Computed values

- monoclinic VP4 (vanadium tetraphosphide) (#15), (100)-plane biaxial strain: +1%: r2SCAN mean atomic volume 15.9 Å³/atom
- monoclinic C8H6Se2 (#14), under an applied pressure of 3 GPa: rVV10 mean atomic volume 10.5 Å³/atom
- hexagonal BaMoSe3 (#194), under an applied pressure of 3 GPa: MS1 mean atomic volume 24.9 Å³/atom
- Cu4GeSb3 (Pm-3m): PET-OMAD-S (machine-learned potential) mean atomic volume 18.4 Å³/atom
- t-zirconium dioxide: vdW-DF mean atomic volume 12.0 Å³/atom; vs observed: volume = 11.13 Å³/atom (diffraction)
- C14H4S12 (P-1), +2% uniaxial strain along [010]: r2SCAN+D3(BJ) mean atomic volume 15.3 Å³/atom; vs observed: unstrained C14H4S12 (P-1): volume = 15.67 Å³/atom (292 K, diffraction)
- BaCuSO (Pmmm), -1.5% uniaxial strain along [001]: vdW-DF3-opt2 mean atomic volume 19.9 Å³/atom
- cubic AlO6RuSr2 (#225): PBEsol (remark: not the ground state) mean atomic volume 11.3 Å³/atom
- triclinic C6H5FN2 (#2): r2SCAN+D3(BJ) mean atomic volume 10.0 Å³/atom
- orthorhombic IrMgSn2 (#63): r2SCAN mean atomic volume 20.4 Å³/atom
- ZrCu2Sb (P63/mmc): r2SCAN+rVV10 mean atomic volume 16.9 Å³/atom
- rock-salt plutonium monoantimonide, (001)-plane biaxial strain: +1.5%: LDA mean atomic volume 29.0 Å³/atom; vs observed: unstrained PuSb (Fm-3m): volume = 30.15 Å³/atom (diffraction)
- monoclinic Pt3S3Se2Te (#8), (001)-plane biaxial strain: -0.8%: PET-OMat-S (machine-learned potential) (remark: doubtful: it relaxed to a cell whose proportions differ from the given one's by over 8%) mean atomic volume 22.2 Å³/atom
- BaMg2P2O8 (P-3): SevenNet-0 (machine-learned potential) mean atomic volume 15.8 Å³/atom
- trigonal CoGeNi3Ta (#156): MACE-MPA-0 (machine-learned potential) mean atomic volume 12.4 Å³/atom
- SrIr2P2 (I4/mmm), -3% uniaxial strain along [110]: PET-MAD-S 1.6 (machine-learned potential) mean atomic volume 18.8 Å³/atom
- tetragonal GeLi2MgS4 (#82): PET-MAD-S 1.6 (machine-learned potential) mean atomic volume 20.9 Å³/atom
- Y3Fe2B2N3 (I4/mmm), spins ferromagnetic: r2SCAN mean atomic volume 12.2 Å³/atom
- monoclinic Ge4La3Pd2 (#12), -0.5% [010] uniaxial strain: PBEsol mean atomic volume 22.4 Å³/atom
- tetragonal BiGaPt2Zr2 (#122), (110)-plane biaxial strain: -1%: PET-OMAD-S (machine-learned potential) mean atomic volume 20.7 Å³/atom
- orthorhombic B4TaW3 (#38), (100)-plane biaxial strain: +2%: r2SCAN mean atomic volume 10.8 Å³/atom
- trigonal CoFe2 (#164), (0001)-plane biaxial strain: +2.4%: r2SCAN mean atomic volume 11.9 Å³/atom
- SC16 gallium(III) arsenide, -4.5% [111] uniaxial strain: CAM-B3LYP mean atomic volume 20.6 Å³/atom; vs observed: unstrained GaAs (F-43m): volume = 22.59 Å³/atom (diffraction)
- CaTiBr5 (C2/c): r2SCAN+D3(BJ) mean atomic volume 30.4 Å³/atom